| formula | space group | system | experimental value | functional | result |
|---|---|---|---|---|---|
| huanzalaite (magnesium tungstate) | - | - | formation enthalpy -1517 kJ/mol (298 K, Kubaschewski's thermochemical tables) | HSE06+D3 | formation enthalpy -2.46 eV per atom |
| PdIn | Pm-3m | - | - | r2SCAN | energy of cohesion 3.81 eV per atom |
| α-strontium metatantalate | - | based on the r2SCAN crystal structure | band gap 4.4 eV (powder, diffuse-reflection absorption spectroscopy) | G0W0 from HSE06 | calculated band gap 5.68 eV |
| inverse Heusler Fe2CoGa | - | - | - | rVV10 | length of lattice vector a 5.747 Å |